{"formula": "LiBeP", "sg": "P4/nmm", "case": "under uniaxial strain of +1.5% in the [001] direction", "xc": "PBEsol+D3(BJ)", "electron band mass [m_0]": 0.31}
{"formula": "ScAs3Se6", "sg": "R3m", "case": "constrained to the ScSb3Se6 lattice", "xc": "GW (G0W0@PBEsol)", "calculated E_g^dir [eV]": 0.976}
{"formula": "tetragonal PbTiO3", "sg": "P4mm", "xc": "LDA", "volume per atom [A^3/atom]": 12.1, "experiment": "volume 12.62 Å³/atom (298 K, diffraction)"}
{"formula": "Zr2AgCu", "sg": "P4mm", "xc": "EAM (force field)", "elastic tensor component C44 [GPa]": 57.60, "polycrystalline Poisson's ratio ν (Hill average)": 0.359, "longitudinal wave speed c_L in a polycrystal [km/s]": 4.306, "transverse sound velocity v_t of the polycrystalline aggregate [km/s]": 2.020, "Debye temperature from elastic wave velocities [K]": 255.3}
{"formula": "Zr3BN", "sg": "R-3", "xc": "PBEsol", "electron-phonon resistivity at 300 K [μΩ-cm]": 93.8}
{"formula": "Ru3GeSi2", "sg": "P4/mmm", "xc": "PET-MAD-S 1.6 (machine-learned potential)", "K_0 [GPa]": 218}
{"formula": "YMoN3", "sg": "P21/m", "xc": "PET-OMAD-S (machine-learned potential)", "enthalpy of formation [eV atom⁻¹]": -1.02}
{"formula": "Mg2WO5", "sg": "Cmcm", "xc": "rMS-RPBEl", "calculated electronic band gap [eV]": 2.62}
{"formula": "Al4NP2As", "sg": "Cm", "xc": "GFN1-xTB (tight binding)", "K_0 [GPa]": 72}
{"formula": "Cs2KWF6", "sg": "Fm-3m", "xc": "PET-MAD-S 1.6 (machine-learned potential)", "enthalpy of formation [eV atom⁻¹]": -2.65}
{"formula": "C40 CrSi2", "sg": "P6222", "xc": "BLYP", "remark": "without LO-TO splitting", "highest Γ-point phonon frequency [cm⁻¹]": 423, "experiment": "highest zone-centre phonon 456 cm⁻¹ (the highest Raman-active mode, at 295 K, by Raman spectroscopy, on a single crystal)"}
{"formula": "V3Al", "sg": "P4/mmm", "case": "-2.4% biaxial strain parallel to (100)", "xc": "r²SCAN-L", "average DOS within approximately ±0.2 eV of the Fermi level [states/eV per atom]": 0.846, "Fermi-surface average of v_F [10⁵ m/s]": 2.460, "E_strain [meV atom⁻¹]": 13.05, "⟨σ_∥⟩ (tension positive) [GPa]": -5.947}
{"formula": "AlNb2W3", "sg": "P4/mmm", "xc": "PBEsol", "lowest q = 0 optical phonon frequency ν_opt (minus sign if imaginary) [cm⁻¹]": 86.97}
{"formula": "ScZr2Al", "sg": "P4/mmm", "xc": "HSE12", "volume per atom [A^3/atom]": 21.0}
{"formula": "CaMg6Sc", "sg": "P-6m2", "xc": "r2SCAN", "ρ [g/cm³]": 1.946, "mean nearest-neighbor separation [Å]": 3.196, "lattice parameter a [Å]": 6.632, "unit-cell parameter c [Å]": 5.171, "average nearest-neighbor distance at the 12-coordinate Sc site [Å]": 3.266}
{"formula": "CsKLi2Cl4", "sg": "Cmmm", "xc": "HSE06", "volume per atom [A^3/atom]": 30.1}
{"formula": "HfAu2Mg", "sg": "P4/mmm", "xc": "SevenNet-l3i5 (machine-learned potential)", "volume per atom [A^3/atom]": 19.0}
{"formula": "Y2CuZnP2O2", "sg": "P-4m2", "xc": "r2SCAN", "calculated electronic band gap [eV]": 0.00}
{"formula": "TaVN2", "sg": "P321", "xc": "PBEsol", "volume per atom [A^3/atom]": 10.2}
{"formula": "MgZnO2", "sg": "P-4m2", "case": "-2% biaxial strain parallel to (001)", "xc": "PET-OMat-S (machine-learned potential)", "average κ_L at 300 K [W m-1 K-1]": 30.75, "in-plane (⊥ c) lattice thermal conductivity at 300 K [W m-1 K-1]": 35.16, "c-axis component of the lattice thermal conductivity tensor at 300 K [W m-1 K-1]": 21.92, "mean phonon thermal conductivity κ_ph at 300 K, excluding phonon-isotope scattering [W m-1 K-1]": 32.91}
{"formula": "CoPdZn2N", "sg": "P4/mmm", "xc": "LDA", "calculated electronic band gap [eV]": 0.00}
{"formula": "TaMo6", "sg": "R-3m", "case": "+2% biaxial strain parallel to (0001)", "xc": "PBEsol", "remark": "without LO-TO splitting", "highest Γ-point phonon frequency [cm⁻¹]": 237}
{"formula": "Y4AsTe3", "sg": "Cmmm", "xc": "vdW-DF-C09", "average DOS within approximately ±0.2 eV of the Fermi level [states/eV per atom]": 0.413}
{"formula": "TiNBr", "sg": "R-3m", "case": "constrained to the ZrNBr lattice", "xc": "DD-r²SCANH+SOC", "calculated E_g^dir [eV]": 2.511}
{"formula": "Mo3S4SeTe", "sg": "Cm", "xc": "revTPSS", "directional harmonic mean hole mass ⟨1/m_h*⟩⁻¹ [m_0]": 0.945}
{"formula": "Mg5CdTe6", "sg": "P31m", "xc": "HSE06", "calculated electronic band gap [eV]": 2.95}
{"formula": "Pt2Ni4AlGe5", "sg": "I4/mmm", "xc": "r2SCAN", "volume per atom [A^3/atom]": 13.4}
{"formula": "Ge2N2O", "sg": "Cmc21", "xc": "LDA", "calculated electronic band gap [eV]": 2.84}
{"formula": "RbCdP", "sg": "P-6m2", "case": "on the lattice of CsCdP", "xc": "HSE06", "calculated E_g^dir [eV]": 0.642}
{"formula": "NbAs2", "sg": "C2/m", "case": "biaxially strained by +3% in the (100) plane, cell otherwise fixed", "xc": "r2SCAN", "E_strain [meV atom⁻¹]": 29.02, "⟨σ_∥⟩ (tension positive) [GPa]": 7.990}
{"formula": "MgCdZn2S4", "sg": "Cm", "case": "biaxially strained by +2.4% in the (001) plane, cell otherwise fixed", "xc": "PET-OMat-S (machine-learned potential)", "E_strain [meV atom⁻¹]": 10.34, "⟨σ_∥⟩ (tension positive) [GPa]": 2.943}
{"formula": "RbScSe2", "sg": "P-3m1", "case": "constrained to the KScSe2 lattice", "xc": "QSGW", "calculated E_g^dir [eV]": 3.589}